When Co2 Mn2 Y1 in I4/mmm, #139 is calculated with DFT (r2SCAN) (remark: doubtful), the magnetization M is 0.00 μ_B/atom.
When Al2 Co6 Fe3 In1 in Immm, #71 (uniaxial [100] strain of -2.25%) is calculated with hybrid DFT (HSE06), the magnetization M is 1.39 μ_B/atom.
When B4 Cr1 W1 in P6/mmm, #191 is calculated with HSEsol, the magnetization M is 0.41 μ_B/atom.
When Ir2 Mn1 Sn1 in Fm3̄m, #225 (at the lattice parameters of MnIr₂Ga) is calculated with DFT (r2SCAN), the magnetization M is 1.25 μ_B/atom.
When Fe1 Hf2 Ni9 in P4/mmm, #123 is calculated with hybrid DFT (HSE06), the magnetization M is 0.49 μ_B/atom.
When Hf1 O6 Pb1 Ti2 in Fm3̄m, #225 (P = 8 GPa) is calculated with optB86b-vdW (remark: doubtful), the magnetization M is 0.10 μ_B/atom.
When Fe1 Ni4 Pd4 in C2/m, #12 ((100)-plane biaxial strain: -2%) is calculated with DFT (r2SCAN), the magnetization M is 0.88 μ_B/atom.
When Al3 Co1 Cu2 in P4/mmm, #123 is calculated with LAK, the magnetization M is 0.12 μ_B/atom.
When Cu3 Fe4 Pt2 in Imm2, #44 is calculated with DFT (PBEsol), the magnetization M is 1.26 μ_B/atom.
We ran hybrid DFT (HSE06) on Cr1 Mo1 O8 Sm2 in I4̄m2, #119 (uniaxial [001] strain of +3%) and found that its magnetization M is 1.00 μ_B/atom.
We ran MGGAC on AgMnF3 in Pm-3m and found that its magnetization M is 0.98 μ_B/atom.
We ran DFT (PBEsol) on Ce2 O1 Sn1 in P4/nmm, #129 and found that its magnetization M is 0.41 μ_B/atom.
We ran DFT (r2SCAN) on Al2 Co2 Ga2 Mn1 in P4mm, #99 (remark: doubtful) and found that its magnetization M is 0.34 μ_B/atom.
We ran DFT (PBEsol) on Cu1 Mn1 S4 Zr1 in Imma, #74 and found that its magnetization M is 0.49 μ_B/atom.
When Cd1 Fe1 Mn1 in Pnma, #62 (at the lattice parameters of MnFeGa) is calculated with DFT (PBEsol) (remark: doubtful), the magnetization M is 0.24 μ_B/atom.
We ran hybrid DFT (HSE06) on Rb4IrS4 in C2/m (remark: not the ground state) and found that its magnetization M is 0.33 μ_B/atom.
When Ag7Co2Sn2Sb in P-3m1 (at 12 GPa) is calculated with MS2, the magnetization M is 0.29 μ_B/atom.
We ran DFT (PBEsol) on Co2 Fe4 Ni1 Pd1 in P4mm, #99 (uniaxially strained by +2% along [110], zero transverse strain) and found that its magnetization M is 1.93 μ_B/atom.
We ran DFT (r2SCAN) on O4 Ta1 V1 in Pmn2₁, #31 and found that its magnetization M is 0.33 μ_B/atom.
When Co13Ir3 in P4/mmm is calculated with hybrid DFT (HSE06), the magnetization M is 1.87 μ_B/atom.
When Ba1 K2 Mn1 O8 V2 in P3̄m1, #164 is calculated with r2SCAN+SOC, the magnetization M is 0.36 μ_B/atom.
We ran DFT (PBEsol) on Co2 Cu2 Hf3 in I4/mmm, #139 (P = 3 GPa) (remark: doubtful: two programs disagree under PBEsol) and found that its magnetization M is 0.10 μ_B/atom.
When Fe1 Ga1 O4 in I4₁md, #109 ((001)-plane biaxial strain: +1.6%) is calculated with hybrid DFT (HSE06), the magnetization M is 0.00 μ_B/atom.
When Cu1 Nb2 O6 in P4₂/mnm, #136 is calculated with TASK, the magnetization M is 0.11 μ_B/atom.
We ran DFT (r2SCAN) on C1 Mn6 N2 in P3̄1m, #162 (P = 15 GPa) and found that its magnetization M is 1.55 μ_B/atom.
We ran DFT (PBEsol) on B2 FeRh and found that its magnetization M is 2.10 μ_B/atom. As measured, it has a saturation moment per atom of 1.85 μB (CsCl-type, polycrystal, 52.0 at.% Rh; high-temperature ferromagnetic phase, extrapolated to 0 K, magnetization).
When MnCo2Al in Fm-3m is calculated with DFT (r2SCAN), the magnetization M is 1.05 μ_B/atom. Experiment gives it a net moment of 1 μB/atom (at 4.2 K, by magnetometry, on a polycrystal).
We ran SOGGA on S1 V1 in P6₃mc, #186 (up-up-down-down magnetic structure) and found that its magnetization M is 0.00 μ_B/atom.
We ran BEEF-vdW on Ge2 Np1 Pt2 in I4/mmm, #139 (remark: not the ground state; doubtful: the run may have ended in a false, metastable or unconverged electronic or spin state) and found that its magnetization M is 0.85 μ_B/atom.
When MnCo2In3 in P4/mmm is calculated with AM05, the magnetization M is 0.43 μ_B/atom.
We ran HSE06+D3(BJ) on S5 Se3 Ti2 V2 in Pm, #6 (at the lattice parameters of V₂Sn₂S₅Se₃) and found that its magnetization M is 0.19 μ_B/atom.
We ran DFT (PBEsol) on Co3 Fe2 Ga1 in P3̄m1, #164 ((0001) biaxial strain, ε∥ = +3%, ε⊥ = 0) and found that its magnetization M is 1.63 μ_B/atom.